formula; symmetry; case; functional; remark; result; lab value
HfZrS3Se; P3m1, trigonal; tellurium substituting for sulfur (site 1 of 3), sublattice concentration 1/12; PBE+D3(BJ); -; "cell parameter a 3.666 angstrom; unit cell dimension c 11.88 angstrom; ⟨d_NN⟩ (dopant site, 3-fold coordination) 2.883 angstrom; change in average atomic volume 3.117 %"; -
ZrGeTe; P4/nmm, tetragonal; (100)-oriented surface, 5.8 Å thick film; GGA-PBEsol; -; vacuum work function 4.38 eV; -
Ge2SSe; Pmc21; sheet, 4 layers; DFT-LDA; doubtful; ionization potential (IP) 4.65 eV; Ge2SSe (alloy, Pnma): ionisation energy = 5.6 eV (XPS)
GaAl3O6; R3, rhombohedral; lead substituting for gallium, sublattice concentration 1/4; DFT-LDA; -; "net μ_spin per cell 0.997 μ_B; largest local magnetic moment (spin contribution) 0.494 μ_B"; -
TiAl2; I41/amd, tetragonal; (001)-oriented surface, 6.0 Å thick film; DFT-LDA; -; density of states within about 0.2 eV of the Fermi energy 0.418 states/eV per atom; -
Fe2AsCl; P4mm, tetragonal; isolated sheet, 4 layers thick; rev-vdW-DF2; -; magnetization M 1.15 μ_B/atom; -
D1a WNi4; -; (110)-oriented surface, 12.0 Å thick film; GGA-PBE; -; vacuum work function 4.34 eV; -
Pt4BiSb7; R3; -; vdW-DF-cx; -; density of states within about 0.4 eV of the Fermi energy 0.213 states/eV per atom; -
Th2AsP; P4/mmm; -; r2SCAN meta-GGA; -; "density of states within about 0.4 eV of the Fermi energy 0.679 states/eV per atom; shear modulus (VRH average) 37.70 GPa; VRH-averaged elastic modulus E 101.0 GPa; E_mix (ref. ThP and ThAs, both Pm-3m) 11.16 meV/atom; VRH Poisson's ratio 0.340; longitudinal sound velocity v_l (polycrystalline) 3.927 km/s"; -
O3-type sodium chromium oxide; -; neutral chromium vacancy, 28 atoms/cell; DFT-LDA; not the ground state; "net μ_spin per cell 15 μ_B; largest local magnetic moment (spin contribution) 2.619 μ_B"; -
Ta2NbIr; Fm-3m, cubic; palladium substituting for iridium, 25% Pd doping; r2SCAN meta-GGA; -; density of states within about 0.4 eV of the Fermi energy 0.592 states/eV per atom; -
hexagonal close-packed elemental sodium; -; (0001)-oriented surface, 15.5 Å thick film; GGA-PBEsol; -; surface energy σ 0.24 J/m²; Na (bcc, Im-3m): mean surface energy = 0.273 J/m² (polycrystal, ultrasonic measurement)
FeSi-type manganese silicide; -; -; GGA-PBEsol; -; "density of states within about 0.2 eV of the Fermi energy 0.662 states/eV per atom; degree of spin polarisation around E_F -46.76 %; largest local magnetic moment (spin contribution) 1.010 μ_B"; ordered moment = 0.4 μB (B20, for Mn, approximate, low-temperature helical phase)
CdHgSTe; R3m, rhombohedral; (11-20)-oriented surface, 6.7 Å thick film; HSE06+D3(BJ)-ATM; -; electron affinity 4.21 eV; -
BiSbTe3; -; neutral bismuth vacancy in a sheet, 20-atom supercell, elemental reference states; PW91; doubtful: it includes the strain energy of another functional's geometry; E_form 1.90 eV; -
TiMoN2; P3m1; -; r2SCAN meta-GGA; -; density of states within about 0.4 eV of the Fermi energy 0.477 states/eV per atom; -
CoPd2Ni3; Amm2, orthorhombic; (010)-oriented surface, 7.5 Å thick film; GGA-PBE; -; surface energy σ 1.81 J/m²; -
NbVC; P3m1; neutral B interstitial, 27-atom cell; r2SCAN meta-GGA; -; max. displacement of host atoms 0.114 angstrom; -
titanium monosilicide; Cmmm, orthorhombic; (010)-oriented surface, 4.2 Å thick film; GGA-PBE; -; surface energy σ 1.04 J/m²; -
Li8Na4Hg3Pb; Pm-3m, cubic; -; RPBE; -; density of states within about 0.4 eV of the Fermi energy 0.455 states/eV per atom; -
W3Ge2Si4; Fmm2, orthorhombic; -; PET-OMat-S (machine-learned potential); -; formation energy from the elements -0.17 eV atom⁻¹; -
GePbN2O; Cm; -; GGA-PBEsol; -; effective mass of electrons 0.24 m0; -
rock-salt hafnium(III) nitride; -; (001)-oriented surface, 18.2 Å thick film; r²SCAN+D3(BJ)-ATM; -; density of states within about 0.2 eV of the Fermi energy 0.287 states/eV per atom; -
InGaSeTe; P-6m2, hexagonal; mercury substituting for indium, sublattice concentration 1/8; PBE+D3(BJ); doubtful; "net μ_spin per cell 0.306 μ_B; largest local magnetic moment (spin contribution) 0.029 μ_B"; -
rhombohedral divanadium trioxide; -; -; r2SCAN meta-GGA; -; "density of states within about 0.4 eV of the Fermi energy 0.642 states/eV per atom; largest local magnetic moment (spin contribution) 1.315 μ_B"; ordered moment = 1.2 μB (for V)
HfCd; -; film with its surfaces parallel to the (110) planes, approximately 9 Å thick, {100} in cubic notation, with lithium replacing the outermost cadmium; r2SCAN meta-GGA; -; vacuum work function 3.45 eV; -
Ba2CeSnO6; P4/mmm; -; MACE-MPA-0 (machine-learned potential); -; volume per atom 16.2 Å3/atom; -
SnCu; -; film with its surfaces parallel to the (10-10) planes, thickness ~7 Å, Bi replacing the outermost Sn atoms; optB88-vdW; -; vacuum work function 4.64 eV; -
LaBiO2I2; P4mm, tetragonal; isolated sheet, 2 layers thick; PBE+D3(BJ); -; "mean nearest-neighbor separation 2.725 angstrom; distance between the outermost atomic planes 15.27 angstrom; average spacing between adjacent layers 9.100 angstrom"; -
SnPtS2Se2; Pm; -; PET-OMat-S+D3(BJ) (machine-learned potential); -; lowest optical phonon frequency at Γ (imaginary shown as negative) 92.66 cm-1; -
MnCo3; Pmmm, orthorhombic; (110)-oriented surface, 4.0 Å thick film; GGA-PBE; doubtful: the cells may differ in a second way, such as a distortion that only some of them made, so their differences needn't come from the stated change; "density of states within about 0.2 eV of the Fermi energy 1.054 states/eV per atom; degree of spin polarisation around E_F -67.80 %; largest local magnetic moment (spin contribution) 3.694 μ_B"; -
C54 TiSi2; Fddd; (001) surface, 8.6 Å film; GGA-PBEsol; -; vacuum work function 3.74 eV; TiSi2 (Fddd): work function = 3.95 eV